- cubic AlN (aluminium nitride) (F-43m, cubic), +4.5% [110]/[001] shear strain: DFT-PBEsol harmonic mean of the directional hole effective masses 0.678 m₀, E_strained − E_unstrained 11.96 meV/atom, shear stress τ 8.113 GPa
- cubic NaBaZrNbO6 (F-43m, cubic): DFT-PBEsol (remark: doubtful) harmonic mean of the directional hole effective masses 1.470 m₀
- monoclinic Pb5CdSe6 (C2/m, monoclinic): EV93 harmonic mean of the directional hole effective masses 0.486 m₀
- monoclinic C6H2F4O2 (P21/c, monoclinic): HSE06+D3(BJ) (remark: doubtful) harmonic mean of the directional hole effective masses 3.314 m₀
- monoclinic ZrS3 (zirconium trisulphide) (P21/m, monoclinic): rev-vdW-DF2 harmonic mean of the directional hole effective masses 0.678 m₀ [expt.: hole mass 0.87 m_e (along b, nano-ARPES)]
- trigonal Hf2SnS4Se2 (P3m1, trigonal): TASK harmonic mean of the directional hole effective masses 0.385 m₀, median optical excitation energy 6.148 eV
- monoclinic Ca4Sn2S3O5 (Pm, monoclinic), (001) in-plane biaxial strain of +0.5%: DFT-PBEsol (remark: doubtful) harmonic mean of the directional hole effective masses 0.780 m₀
- PbZn7S7Se (P3m1): PBEsol+D3(BJ) harmonic mean of the directional hole effective masses 0.552 m₀
- rhombohedral Mg3In2O6 (R3m, rhombohedral): r2SCAN+rVV10 (remark: doubtful) harmonic mean of the directional hole effective masses 2.494 m₀
- monoclinic BaTiS4 (C2/c, monoclinic), (100) in-plane biaxial strain of -2%: DFT (r2SCAN) (remark: doubtful) harmonic mean of the directional hole effective masses 1.061 m₀
- TiSOCl6 (P-1), -3% biaxial strain in the (001) plane, other dimensions held: r2SCAN+D3(BJ) harmonic mean of the directional hole effective masses 2.355 m₀, E_strained − E_unstrained 4.903 meV/atom, half-trace of the in-plane stress tensor (compression negative) -0.965 GPa
- orthorhombic B5NPAs3 (Imm2, orthorhombic): TASK harmonic mean of the directional hole effective masses 0.240 m₀